Computed values

CoNiZnO4 (cobalt nickel zinc oxide) in Imma, at 2.5 GPa by PBEsol -> volume per atom 9 Å^3/atom
MgMn3Hg2Te6 in C2 by PET-OMat-S (machine-learned potential) -> volume per atom 34 Å^3/atom
Fe3Al3Si (iron aluminum silicide) in R-3m by PET-OMat-S (machine-learned potential) -> volume per atom 13 Å^3/atom
MgAu5P (magnesium gold phosphide) in P4/mmm by PET-OMat-S (machine-learned potential) -> volume per atom 18 Å^3/atom
Mo-Ir-Cu compound MoIrCu4 in F-43m by r2SCAN -> volume per atom 12 Å^3/atom
WS3 in Pm-3m, -0.5% uniaxial strain along [111] by r2SCAN (remark: doubtful: the k-mesh, or the interpolation on it, may be too coarse) -> volume per atom 25 Å^3/atom
C14H6Mn2O6 in P-1, at 3 GPa by r²SCAN+rVV10 -> volume per atom 10 Å^3/atom; vs observed: C14H6Mn2O6 (P-1) at ambient pressure: volume 12.14 Å³/atom (150 K, diffraction)
Co-Ni-Al compound Co2NiAl2 in R3m by PET-OMat-S (machine-learned potential) -> volume per atom 12 Å^3/atom
Hg3MgS2Se2 in Cmm2 by r2SCAN -> volume per atom 27 Å^3/atom
Heusler MnCo2Ge, -3% biaxial strain in the (001) plane by r2SCAN -> volume per atom 11 Å^3/atom
Mg4WTe3O16 in C2, -3% biaxial strain in the (001) plane by HSE06 -> volume per atom 10 Å^3/atom
CuSiF6 in R-3 by PET-OMat-S (machine-learned potential) -> volume per atom 12 Å^3/atom
Sc3IrO6 in R-3 by SevenNet-l3i5 (machine-learned potential) -> volume per atom 12 Å^3/atom
Nb3ZrBi2P2 (niobium zirconium bismuth phosphide) in P3m1 by OFR2 -> volume per atom 20 Å^3/atom
HgSb2SeSCl2 in Cm, -1% biaxial strain in the (100) plane by PET-OMat-S (machine-learned potential) (remark: doubtful: it relaxed to a cell whose proportions differ from the given one's by over 8%) -> volume per atom 31 Å^3/atom
TiSn3TeS7 in Pm by r²SCAN+D3(BJ) -> volume per atom 24 Å^3/atom
Au-In compound Au3In2 in P-3m1, +0.8% biaxial strain in the (10-10) plane by HSE06 -> volume per atom 21 Å^3/atom
Li-Nb-Ir-Al compound LiNbIrAl in P-42m by PET-OMat-S (machine-learned potential) -> volume per atom 15 Å^3/atom
NbPdNi2Si4 in Pm by PBEsol -> volume per atom 13 Å^3/atom
Ti2CoPt2CuAl2 in P-4m2 by r2SCAN (remark: not the ground state) -> volume per atom 14 Å^3/atom
Pd-Au-Ga compound Pd3Au2Ga2 in C2/m, -2% uniaxial strain along [001] by HSE12s (remark: doubtful: the cells may differ in a second way, such as a distortion that only some of them made, so their differences needn't come from the stated change) -> volume per atom 16 Å^3/atom
AsTe in Fm-3m by SCAN -> volume per atom 25 Å^3/atom
Rh-In compound RhIn3 in Pnma by PBEsol -> volume per atom 20 Å^3/atom
ZrRhPdAg in Pmmm by PET-OMat-S (machine-learned potential) -> volume per atom 17 Å^3/atom
Ag-Au-In-Bi compound Ag10Au2In3Bi in Pmmm by r2SCAN -> volume per atom 19 Å^3/atom
Zn2TeSO8 in P-4m2 by r2SCAN -> volume per atom 23 Å^3/atom
BaSCl in C2/m by LDA -> volume per atom 27 Å^3/atom
Sr4ZnCdSi4O2S12 in P-4, +3% uniaxial strain along [100] by HSE06 -> volume per atom 23 Å^3/atom
Ti2NiSi2 (titanium nickel silicide) in P4/mbm by LDA -> volume per atom 13 Å^3/atom
Cd7STe6 in R3m, +0.5% biaxial strain in the (0001) plane by PET-OMAD-S (machine-learned potential) -> volume per atom 33 Å^3/atom
W-Mo-Ru-Co compound WMoRuCo5 in C2, -0.8% uniaxial strain along [010] by PET-OMat-S (machine-learned potential) -> volume per atom 12 Å^3/atom
Pt-Pd compound Pt7Pd in Fm-3m, at 3 GPa by r2SCAN -> volume per atom 15 Å^3/atom